Simulation summary

Compound  Symmetry  System  Functional  Result  measured
triclinic MgSiAsP  P1  P1 order with 58% unlike pairs  GW (G0W0 from r²SCAN)  calculated E_gap 2.0 eV  -
AgAlO2  Pna21  -  hybrid DFT (HSE06)  calculated E_gap 2.4 eV  band gap 2.83 eV
rhombohedral LiSc4Co2  R-3m  -  DFT-PBEsol  D(E) averaged from about 0.2 eV below to about 0.2 eV above E_F 0.911 states/eV per atom; Voigt–Reuss–Hill shear modulus 17.97 GPa; Young's modulus (Voigt–Reuss–Hill average) 50.27 GPa; single-crystal elastic constant C11 103.5 GPa; single-crystal elastic constant C12 61.73 GPa; single-crystal elastic constant C13 79.33 GPa  -
monoclinic CH2Br2  C2/c  -  evGW0@r²SCAN  calculated direct band gap 7.658 eV  -